Calculated properties

GGA-PBEsol predicts that SSe$_2$Te$_3$Zn$_6$ in P31m has a cell volume per atom of 25 Å³ per atom. GGA-PBE gives a $\mathrm{S_{C}}$ center (site 2 of 2) in C$_3$Hf$_2$Zr in Immm (1 of 15 replaced) a lattice constant a of 3.328 Å, a lattice parameter b of 4.709 Å, a lattice parameter c of 9.983 Å, a mean dopant–neighbour distance over the 6 closest atoms of 2.497 Å and a change in cell volume per atom of 2.520 %. GGA-PBE predicts that the (11$\bar{2}$0) surface of AlAsGaSb in P3m1 (8.4 Å thick film) has a specific surface energy of 0.4 J m-2. As measured, the (110) surface of TeZn (F-43m) has an ionisation energy of 5.76 eV ((110) face). GGA-PBEsol predicts that the (110) surface of TeZn in F$\bar{4}$3m (6.4 Å thick film) has a VBM depth below vacuum of 5.2 eV. HSE gives a neutral N vacancy (next to 3 Si) in GeSi5N8 in I-4 (28-atom cell) (remark: doubtful) a M$_{tot}$ per cell of 0.250 μB and a largest on-site spin moment of 0.043 μB. BLYP predicts that a $\mathrm{V_{P}}$[0] center in PSnSr in P4/nmm (24 atoms per supercell) has a density of electronic states g(E) within roughly 0.4 eV on either side of the Fermi level of 0.259 states/eV per atom. GGA-PBEsol predicts that a $\mathrm{V_{P}}$[0] center in AlAs$_3$Ga$_3$P in R3m (32 atoms per supercell) has an average outward movement of the atoms coordinating the defect site of -0.115 Å and a maximum displacement of a host atom from its unrelaxed position of 0.548 Å. AM05 predicts that the (001) surface of Co$_3$Fe in C2/c (4.0 Å thick film) (remark: doubtful: it includes the strain energy of another functional's geometry) has a specific surface energy of 2.8 J m-2.